First-principles data

Y2TeH4 in R-3m by PBEsol (remark: doubtful) => static k value 17.9
Ag2ZnSiSe4 in Pmn2_1 by r2SCAN (remark: doubtful) => static k value 9.6
Cs2Mg2AsSb in P4mm by N12 (remark: doubtful) => static k value 13.0
InAsO4 in C222_1 by r2SCAN+D3(BJ)-ATM => static k value 8.2
orthorhombic BaSi2, under uniaxial strain of +1.5% in the [001] direction, other dimensions fixed by PBEsol (remark: doubtful) => static k value 20.3
NaPdO6Br in P312 by r2SCAN => static k value 9.0
β-BeO by r2SCAN => static k value 6.8 [measured: BeO (P63mc): static permittivity = 7.35 (293 K, dielectric measurement at 2 MHz)]
LiCa2AgBr6 in R3, lattice parameters set to LiCa2AgCl6 values by r2SCAN+D4 => static k value 6.7
MgCd2STe2 in P3m1 by r2SCAN (remark: doubtful) => static k value 9.4
Zn3Al2S5Se in R3, -1.5% equibiaxial strain in (0001), other strain components zero by PBEsol => static k value 8.6
chalcopyrite BeGeN2 by PBEsol => static k value 9.5
SrCaZn2Cl8 in I-4 by r2SCAN => static k value 8.8
K2Na2SSe in P4mm by PBEsol => static k value 9.2
NaInH4 in Cmcm by GAM (remark: doubtful: it relaxed to a cell whose proportions differ from the given one's by over 8%) => static k value 6.3
BaZnO2 in P3_121, -1.2% axial strain in the [0001] direction by r2SCAN => static k value 13.4
SrSnO3 in Cmcm, +1.6% axial strain in the [100] direction by r2SCAN => static k value 12.2 [measured: unstrained SrSnO3 (perovskite, Pnma): static permittivity = 18 (ceramic, 293 K, at 1 MHz)]
M'-YTaO4 in P2/c, +1% biaxial strain in the (100) plane by PBEsol => static k value 16.8
CsRbTe in P4/nmm, +3% biaxial strain in the (001) plane, other dimensions held by PBEsol+D3(BJ)-ATM => static k value 6.1
Na2YScSe3S in Pm by PBEsol => static k value 16.0
KNaBa2Br6 in R3, under biaxial strain of -0.75% in the (0001) plane by r2SCAN => static k value 5.8
Hg2SiS4 in I-4 by PBEsol => static k value 15.2
Cu2ZnCdV2O8 in C2/m, +4.5% biaxial strain in the (001) plane, other dimensions held by r2SCAN => static k value 28.7
GeSi4C4Sn in I-4 by PBEsol (remark: doubtful) => static k value 13.6
YSbO4 in I41/a by PBEsol => static k value 34.6
BeMg3Te4 in P-43m by r2SCAN => static k value 7.8
CaBeF4 in I4_1/a, strained +5.4% in shear between [110] and [001] by PBEsol => static k value 7.7
Na2MgZrSe4 in P2/m, under biaxial strain of +0.5% in the (010) plane by r2SCAN (remark: doubtful) => static k value 28.4
Ca2AlBiO6 in I4/m by PBEsol => static k value 35.4
RbPtO6I in P312 by r2SCAN => static k value 6.8
BaS3 in Aea2 by PBEsol (remark: doubtful) => static k value 9.8
Li2TlGaSe4 in I-4 by r2SCAN => static k value 10.3
Ba4SSe3 in Cmmm, +2.4% biaxial strain in the (100) plane by PBEsol => static k value 15.6